DFT results

Calculations on wurtzite CdTe in P63mc (+1% biaxial strain in the (11-20) plane) with revPBE+SOC yield a calculated band gap of 0.52 eV. Measurements on CdTe (P63mc) find a band gap of 1.47 eV (film, UV-Vis absorption).
With vdW-DF-C09, we obtain for ordered W0.375Mo0.625N in P-3m1, trigonal (pressure: 3 GPa) a density of states within about 0.4 eV of the Fermi level of 0.376 states/eV per atom.
Calculations on Ru3LaAs2 in P6/mmm, hexagonal with LAK yield a density of states within about 0.2 eV of the Fermi level of 0.590 states/eV per atom.
With DFT-r2SCAN, we obtain for ZrCu in Cmcm, orthorhombic a volume of 17.4 Å³ per atom.
Calculations on hcp Cu in P63/mmc (+2% biaxial strain in the (0001) plane) with GFN1-xTB (tight binding) yield a volume of 14.2 Å³ per atom. Experimentally, unstrained Cu (Fm-3m) has a volume of 11.81 Å³/atom (diffraction).
Calculations on Ga3MnPr in P4/mmm, tetragonal with DFT-PBE yield a lattice constant a of 6.618 Å and a lattice constant c of 6.641 Å.
Calculations on Nb2Si3C5 in R3m with DFT-PBEsol yield a volume of 11.7 Å³ per atom.
Calculations on ordered Hf0.5Ti0.5S2 in P-3m1, trigonal (uniaxial strain ∥ [0001]: +2.4%) with r2SCAN+rVV10 yield a volume of 21.3 Å³ per atom.
With DFT-PBEsol, we obtain for PbSnSi in P3m1, trigonal (lattice parameters set to SnGeSi values) a density of states within about 0.4 eV of the Fermi level of 0.359 states/eV per atom.
With DFT-PBEsol, we obtain for ordered Ga0.6Al0.4As0.2Sb0.8 in Cm, monoclinic (-2% equibiaxial strain in (001)) a lattice constant a of 13.88 Å, a lattice constant b of 4.198 Å, a lattice constant c of 10.49 Å, a density of 5.088 g/cm³, a mean distance to the nearest neighbour of 2.555 Å and a shortest distance from As to its first shell of neighbours of 2.443 Å.
Calculations on ZnGaInO4 in R3m, rhombohedral (uniaxial strain ∥ [11-20]: -0.5%) with DFT-PBE (remark: doubtful) yield a hole mass (harmonic mean over directions) of 0.984 m_e.
With PBEsol+D3, we obtain for ordered AlTe0.5Se0.25S0.25 in P3m1, trigonal a formation energy of -0.50 eV per atom.
Calculations on CoNaGe2O6 in C222, orthorhombic with PBE+U yield a largest spin moment on one atom of 3.030 μB.
With DFT-HSE06, we obtain for Cr2Te3 in R-3 a net magnetic moment of 0.02 μB per atom. In the lab, Cr2Te3 (P-31c) shows a net moment of 0.8 μB/atom (from magnetisation measurements).
Calculations on VPO3 in R3m with DFT-PBEsol (remark: not the ground state) yield a calculated band gap of 0.00 eV.
With GW (G₀W₀@PBE), we obtain for ordered Sn0.25Ge0.75S0.25Se0.75 in Pm, monoclinic a calculated smallest direct gap of 1.146 eV.
Calculations on RuNb3CN2 in I4mm, tetragonal with DFT-PBEsol (remark: without LO-TO splitting) yield a highest zone-center phonon frequency of 655 cm⁻¹.
With GW (G₀W₀@PBE), we obtain for MgSiN2 in P3m1, trigonal a calculated band gap of 2.94 eV. As measured, MgSiN2 (Pna21) has a band gap of 5.6 eV (X-ray emission and absorption).
Calculations on BN in P-6m2, hexagonal (uniaxial strain ∥ [11-20]: -0.5%) with LDA (VWN) yield a calculated band gap of 4.15 eV. In experiments on unstrained BN (P-6m2), the optical gap is 6.04 eV (deep-UV cryogenic micro-photoluminescence of the exciton).
With DFT-PBE, we obtain for TlO4Cl in F-43m a lowest optical phonon at the zone centre (negative if imaginary) of -64.74 cm⁻¹, a mean electronic relative permittivity of 2.513, a long-wavelength refractive index (mean over directions) of 1.585 and a birefringence (extraordinary less ordinary index) of 0.000. Measurements on TlO4Cl (Pnma) find a refractive index of 1.6541 (at 589 nm, greatest principal value).
With SevenNet-l3i5 (machine-learned potential), we obtain for InCu2ScO4 in P-3m1, trigonal a volume of 13.6 Å³ per atom.
With DFT-PBEsol, we obtain for BaAl2ZrO6 in P4/mmm (remark: without LO-TO splitting) a highest zone-center phonon frequency of 860 cm⁻¹.
With DFT-PBE, we obtain for ordered In0.5Ga0.25Al0.25Sb in P1, triclinic a density of 5.084 g/cm³, a mean distance to the nearest neighbour of 2.740 Å, a lattice constant a of 7.874 Å, a lattice constant b of 7.876 Å and a lattice constant c of 10.16 Å.
With DFT (LDA), we obtain for Re3B in Cmcm (-2.25% biaxial strain in the (001) plane) a volume of 11.9 Å³ per atom. When unstrained Re3B (Cmcm) is measured, the volume is 12.21 Å³/atom (diffraction).